manganese platinum selenide (MnPtSe4) (C2/m)
functional: DFT-HSE06
magnetization M: 0.5 μ_B/atom

copper aluminum fluoride (CuAlF6) (P3)
functional: DFT-r2SCAN
remark: doubtful
magnetization M: 0.2 μ_B/atom

CoPd (R-3m), at 3 GPa
functional: MN15-L
magnetization M: 1.1 μ_B/atom
lab value: CoPd (alloy, Fm-3m) at ambient pressure: saturation moment per atom = 1.165 μB (magnetic induction)

intermetallic Cr3Rh13 (Amm2)
functional: WC
magnetization M: 0.2 μ_B/atom

CsFeIO6 (P312), at 5 GPa
functional: PBEsol+U
magnetization M: 0.4 μ_B/atom

niobium chromium iron boride (Nb4CrFeB4) (P4/m)
functional: DFT (LDA)
magnetization M: 0.1 μ_B/atom

Ag3CoCu6Al2 (Cm)
functional: DFT-HSE06
magnetization M: 0.2 μ_B/atom

intermetallic CoNi3Cu4 (P4mm)
functional: DFT (LDA)
magnetization M: 0.4 μ_B/atom

FePtNi3 (Imm2)
functional: DFT-r2SCAN
magnetization M: 1.1 μ_B/atom

chromium vanadium oxide (CrVO4) (Cmmm)
functional: DFT-PBEsol
remark: doubtful
magnetization M: 0.5 μ_B/atom

silver manganese indium telluride (AgMnInTe3) (Cm), spins parallel
functional: DFT-HSE06
magnetization M: 0.8 μ_B/atom

HfTa2Fe3 (P4/mmm), on the lattice of NbTa2Fe3
functional: DFT (LDA)
magnetization M: 0.3 μ_B/atom